Simulation summary

PaSc2Fe in Cmcm, (011) surface, no spin by r2SCAN → surface formation energy 1.5 J/m^2
Heusler Au2ZrIn by r2SCAN (remark: with spin-orbit coupling) → formation energy ΔE_cp relative to the most competing phases 41 meV/atom
CaIrSn in Pnma by r2SCAN+rVV10 → current spin polarization P (majority minus minority) 0.00 %, rms electron velocity at the Fermi level 5.02 10⁵ m/s, min. plasma freq. over all directions 3.24 eV, ρλ 16.3 10⁻¹⁶ Ω m², ρλ along the best axis 11.1 10⁻¹⁶ Ω m², ρλ along the worst axis 24.2 10⁻¹⁶ Ω m²
K3I2Br in P-3m1 by r2SCAN, averaged at 300 K, over all directions → avg. m_h* 2.80 m_0
AgSbSe in Pmn21 by r2SCAN → mean atomic volume 25 Å³ per atom
Mn3Os13 in Amm2 by r2SCAN+DMFT at 600 K with a fixed double counting (remark: with mostly assumed scattering) → electronic contribution to the thermal conductivity of the paramagnetic phase at 600 K (DMFT) 88.7 W/m·K
perovskite LaWN3 by HSE06 → calculated E_gap 2.1 eV; vs expt.: band gap 1.2 eV (powder)
Hf3SiC in Cmcm by r2SCAN → mass density 11.65 g cm⁻³, formation energy ΔE_cp relative to the most competing phases 40 meV/atom, cohesive energy E_c 7.14 eV per atom, density of states at the Fermi level 0.47 per eV per atom